With MACE-MPA-0 (machine-learned potential), we obtain for monoclinic Ta₂SnO₆ (C2/m, No. 12) (-0.8% biaxial strain in the (001) plane) an atomic volume of 15 A^3/atom. Experiment gives unstrained Ta2SnO6 (Cc) a volume of 12.85 Å³/atom (diffraction).